Calculated properties

Compound & Symmetry & Method & Mean atomic volume [Å^3/atom] & observed \\
\hline
orthorhombic CaCl2 & Pnnm & PBE & 29.2 & volume = 28.09 Å³/atom (diffraction) \\
monoclinic Co1 Ge3 Ni3 Si1 & Pm & PBEsol & 12.7 & - \\